DFT results

Calculations on orthorhombic Pb3Se4 (I212121, No. 24) with r2SCAN+rVV10 yield a volume of 28 Å³ per atom.
Calculations on rhombohedral RuSnBaO5 (R3m, No. 160) with r²SCAN yield a volume of 13 Å³ per atom.
Calculations on rutile HfO2 (no spin) with r2SCAN+rVV10 yield a volume of 12 Å³ per atom. When HfO2 (P21/c) is measured, the volume is 11.53 Å³/atom (diffraction).
Calculations on tetragonal GaSi2Sb (P-421m, No. 113) with r2SCAN+rVV10 yield a volume of 24 Å³ per atom.
Calculations on tetragonal TiInYO5 (P4/mmm, No. 123) with r²SCAN yield a volume of 15 Å³ per atom.
With r2SCAN+rVV10, we obtain for orthorhombic Bi2Al4O10 (Pnma, No. 62) (no spin) a volume of 12 Å³ per atom.
With r2SCAN+rVV10, we obtain for monoclinic TaGa2Se5 (Pc, No. 7) a volume of 25 Å³ per atom.
Calculations on monoclinic SnMnBi2S6 (P21/c, No. 14) with r2SCAN+rVV10 yield a volume of 22 Å³ per atom.
With r²SCAN, we obtain for BiNbO4 (Imm2) a volume of 16 Å³ per atom. When BiNbO4 (P-1) is measured, the volume is 13.55 Å³/atom (diffraction).
Calculations on rhombohedral AlBe3MnB (R3m, No. 160) with r²SCAN yield a volume of 9 Å³ per atom.
With r2SCAN+rVV10, we obtain for orthorhombic In2GeSe5 (C2221, No. 20) a volume of 28 Å³ per atom.
Calculations on AlMo3O6 (Pna21) with r²SCAN yield a volume of 11 Å³ per atom.